Calculated properties

PBEsol predicts that the potassium rubidium beryllium antimonide K₃RbBeSb₂ (space group #160) (remark: doubtful) has a total (electronic + ionic) dielectric constant of 8.4. PBEsol gives BaMgS₂O₈ (space group #164) a total (electronic + ionic) dielectric constant of 7.5. r²SCAN gives the magnesium zinc cadmium sulfide Mg₄ZnCdS₆ (space group #12) (external pressure of 5 GPa) a total (electronic + ionic) dielectric constant of 18.0. PBEsol gives BeZn₃SeTe₃ (space group #160) (remark: doubtful) a total (electronic + ionic) dielectric constant of 11.2. PBEsol predicts that the potassium aluminum hydride K₂AlH₅ (space group #123) has a total (electronic + ionic) dielectric constant of 6.8. r²SCAN gives RbPdO6Br (space group P312) (on the lattice of CsPdO6Br) a total (electronic + ionic) dielectric constant of 9.4. PBEsol gives the barium zirconium fluoride BaZrF₆ (space group #225) a total (electronic + ionic) dielectric constant of 5.7. LDA predicts that tetragonal GeO₂ ((110) in-plane biaxial strain of -2.25%) has a total (electronic + ionic) dielectric constant of 12.7. Experiment gives unstrained GeO2 (P42/mnm) a static permittivity of 14.5 (single crystal, in the basal plane, infrared reflectance). r²SCAN gives CdBeZn2S4 (space group P3m1) (+2.25% shear strain between [1-100] and [0001]) a total (electronic + ionic) dielectric constant of 8.7. r²SCAN gives Cs₂SiS₃ (space group #12) (under uniaxial strain of -0.75% in the [010] direction) a total (electronic + ionic) dielectric constant of 7.1. PBEsol predicts that B₃PAsSb (space group #156) has a total (electronic + ionic) dielectric constant of 10.7. PBEsol predicts that LiBiSSe (space group R3m) (remark: doubtful) has a total (electronic + ionic) dielectric constant of 71.2. PBEsol predicts that the magnesium cadmium phosphide Mg₂CdP₂ (space group #156) (remark: doubtful) has a total (electronic + ionic) dielectric constant of 26.9. PBEsol predicts that the barium zirconium nitride BaZrN₂ (space group #129) (external pressure of 16 GPa) (remark: doubtful) has a total (electronic + ionic) dielectric constant of 28.1. PBEsol predicts that Na2CdSnS4 (space group I-4) (+1.12% shear strain between [110] and [001]) has a total (electronic + ionic) dielectric constant of 7.9. r²SCAN gives the silver tantalum niobium oxide Ag₂TaNb₅O₁₆ (space group #1) a total (electronic + ionic) dielectric constant of 28.7. PBEsol gives SnSiGe4N8 (space group Pm) a total (electronic + ionic) dielectric constant of 11.7. PBEsol predicts that Ra3SrTe4 (space group Cmmm) has a total (electronic + ionic) dielectric constant of 13.0. r²SCAN gives the cesium rubidium bismuth fluoride CsRb₂BiF₆ (space group #146) a total (electronic + ionic) dielectric constant of 6.3. r²SCAN predicts that AgCNS (space group #160) (under uniaxial strain of +1.5% in the [11̄00] direction) has a total (electronic + ionic) dielectric constant of 6.3. PBEsol predicts that SrN₃Cl (space group #11) has a total (electronic + ionic) dielectric constant of 8.4. r²SCAN predicts that BaMgBiF (space group P4/nmm) (-1% biaxial strain in the (001) plane) has a total (electronic + ionic) dielectric constant of 14.9. PBEsol predicts that CdSiP₂ chalcopyrite ((100) in-plane biaxial strain of -1%) (remark: doubtful) has a total (electronic + ionic) dielectric constant of 13.3. PBEsol predicts that Li₆S₂Se (space group #139) ((001) in-plane biaxial strain of +1.5%) has a total (electronic + ionic) dielectric constant of 7.9.